First-principles data

Formula  Symmetry  measured  Functional  Remark  Magnetic moment [μ_B/atom]
tetragonal FeTe  -  -  PBE+U  in its own antiferromagnetic order  0.00
CdI2-type CoI₂  -  -  r²SCAN+rVV10  in its own antiferromagnetic order  0.00
hexagonal Mn₃Ge  P6₃/mmc  Mn3Ge (D0_22, I4/mmm): saturation moment per atom 0.23 μB (298 K, composition Mn3.4Ge)  revPBE  in its own antiferromagnetic order  0.00
Co2TiSi  Fm-3m  saturation moment per atom 0.49 μB (L2_1 Heusler, 5 K, SQUID magnetometry)  rev-vdW-DF2  -  0.50
MgCr2O4  Fd-3m  -  HSEsol  in its own antiferromagnetic order  0.00
monoclinic Na₂IrO₃  C2/m  -  LAK  -  0.17
hausmannite (Mn₃O₄)  -  saturation moment per atom 0.264 μB (body-centred tetragonal)  r²SCAN+D4  in its own antiferromagnetic order  0.00
B20 FeSi  -  FeSi (phase not stated): saturation moment per atom 0.1 μB (5 K, disordered alloy, per Fe atom, magnetisation measurements)  vdW-DF2  -  0.00
cubic NiO  -  -  r²SCAN+D3  D3 may have made this false; in its own antiferromagnetic order  0.00
IrSi3  P63mc  -  rev-vdW-DF2  -  0.00
C40 VSi2  P6422  -  HSEsol  -  0.12
cubic GaV₄S₈  F4̄3m  saturation moment per atom 0.062 μB  PBE  -  0.38
Heusler Ni₂MnIn  -  saturation moment per atom 1.1 μB (powder, ground-state spontaneous magnetisation)  r²SCAN+rVV10  -  1.20
Yb2Ti2O7  Fd-3m  -  vdW-DF-cx  -  0.18
hexagonal Ti₅Ge₃  P6₃/mcm  -  r²SCAN+D4  -  0.00
D022 TaPd₃  -  -  rVV10  -  0.00